Task: estimate the DFT-r2SCAN result for beryllium tungstate (BeWO4) (space group P2/c, monoclinic).
Answer: E_form -2.4 eV per atom

Task: estimate the DFT-r2SCAN result for Ni7Hf3 (space group P-1, triclinic).
Answer: E_form -0.5 eV per atom

Q: What does OFR2 give for AlFe4Ge (space group P3m1, trigonal)?
A: The E_form is -0.1 eV per atom.

Q: What does DFT-r2SCAN give for Au2V (space group Immm, orthorhombic)?
A: The E_form is -0.2 eV per atom.

Task: estimate the DFT-r2SCAN result for FeMn2Ge3 (space group P2_12_12_1, orthorhombic).
Answer: E_form 0.0 eV per atom

Task: estimate the r2SCAN+rVV10 result for Ru3Y2Ge5 (space group Ibam, orthorhombic).
Answer: E_form -0.7 eV per atom

Q: What does DFT-r2SCAN give for Ca3Ga5 (space group Cmcm)?
A: The E_form is -0.6 eV per atom.

When FeCaSi2O6 (C2/c) is measured, the formation enthalpy is -2840 kJ/mol (298.15 K, critical compilation of experimental data).
Task: estimate the r2SCAN+U result for clinopyroxene FeCaSi2O6.
Answer: E_form -2.9 eV per atom